B2 WMo, Nb incorporated on the W sublattice (NbW), 12.5% Nb-doped by r²SCAN => electronic density of states near the Fermi level (within about 0.4 eV) 0.473 states/eV per atom
CaV2O5 (P2_1/m, monoclinic), Ir incorporated on the Ca sublattice (Ir_Ca), 1 out of 4 by PBE0-1/3 => calculated width of the largest electronic gap close to EF 2.142 eV, calculated gap between the highest occupied and lowest unoccupied levels 2.142 eV, net spin magnetic moment per cell 1 Bohr magnetons, highest spin moment of any atom 1.033 Bohr magnetons
YbAl2Ge2, (0001) film, about 14 Å thick, with Cd for the outermost Al by r²SCAN => E_vac − EF 4.22 eV
ZrTi3Ge2 (Fmm2, orthorhombic) by MACE-MPA-0 (machine-learned potential) => G_VRH 66.60 GPa, polycrystalline Young's modulus (Hill) 171.6 GPa, highest zone-center phonon frequency of the computed cell 238.5 cm⁻¹, ΔE_mix vs. I4/mcm Zr2Ge and I4/mcm Ti2Ge 35.04 meV/atom, VRH Poisson's ratio 0.289, speed of sound (longitudinal, polycrystalline) 6.033 km/s
La2Cu3Ga (Fmmm, orthorhombic) by r²SCAN+SOC => electronic density of states near the Fermi level (within about 0.4 eV) 0.777 states/eV per atom
MnFe4PtNi4 (P4mm, tetragonal), (110) surface, 7.2 Å thin film by BEEF-vdW => E_vac − EF 4.83 eV
Au4Ag3Sn2 (C2/m, monoclinic), (110) surface, 7.7 Å thin film by GGA-PBEsol => E_vac − EF 4.61 eV
Co3AgCu3 (P6_3mc, hexagonal) by DFT-LDA => electronic density of states near the Fermi level (within about 0.4 eV) 0.746 states/eV per atom, spin polarization around the Fermi energy -54.09 %, highest spin moment of any atom 1.645 Bohr magnetons
MnO2 (Fd-3m), (001) surface, 8.0 Å film by vdW-DF2 (remark: not the ground state) => highest spin moment of any atom 2.690 Bohr magnetons
NaBaSrO6I (F-43m, cubic) by DFT-LDA => average high-frequency dielectric constant 3.598, directionally averaged long-wavelength refractive index 1.897, signed birefringence (nε − nω) 0.000
V2Mo5 (C2/m), (100) surface, 9.6 Å film by DFT-LDA (remark: doubtful: it includes the strain energy of another functional's geometry) => γ_surf 3.60 J/m^2
LaCuIn2, (001) film, about 11 Å thick (on the ordered crystal's own axes), with Cd for the outermost In by HSE => E_vac − EF 3.84 eV
baryte (barium sulphate), (100) surface, 8.8 Å thin film by DFT-LDA => electron affinity 1.41 eV
CaPdNiP2 (I-4m2), (100) surface, 4.0 Å film by r²SCAN => γ_surf 1.03 J/m^2
Sc5Sb4Se (Immm, orthorhombic), (010) surface, 8.6 Å thin film by PET-OMat-S (machine-learned potential) => γ_surf 0.47 J/m^2
GeSb4Se4 (P-3m1), Bi substituting for Ge, 1 in 4 by HSE => calculated gap between the highest occupied and lowest unoccupied levels 0.000 eV
SrAu2AgGe (Imm2), (010) surface, 9.0 Å film by GGA-PBEsol => E_vac − EF 3.68 eV
AgAuIn4 (I422, tetragonal) by HSE03 (remark: doubtful) => electronic density of states near the Fermi level (within about 0.4 eV) 0.314 states/eV per atom
WCu4Al3, thin (110)-oriented layer, ~8 Å thick by optB86b-vdW => E_vac − EF 4.55 eV
chalcopyrite zinc germanium diarsenide (I-42d, tetragonal) by DFT-LDA => formation energy from the elements -0.07 eV per atom [measured: formation enthalpy -73.2 kJ/mol, or -0.19 eV/atom]
copper germanium sulphide (Imm2, orthorhombic), (010) surface, 22.1 Å thin film by HSE => calculated lowest direct bandgap 0.695 eV [measured: bulk Cu2GeS3 (Cc): band gap 1.59 eV (exciton photoluminescence)]
NbMo2ReS8 (Pmm2, orthorhombic), I incorporated on the S sublattice (IS) (next to 1 Mo and 2 Nb), 1 out of 16 by v2-sregTM => electronic density of states near the Fermi level (within about 0.4 eV) 0.320 states/eV per atom
MgSn4Te5 (R-3m, rhombohedral), (11-20) surface, 6.6 Å thin film by r²SCAN => electron affinity 4.53 eV
L12 Ag3In, Hg incorporated on the In sublattice (HgIn), 1 out of 8 by BEEF-vdW (remark: doubtful) => electronic density of states near the Fermi level (within about 0.4 eV) 0.344 states/eV per atom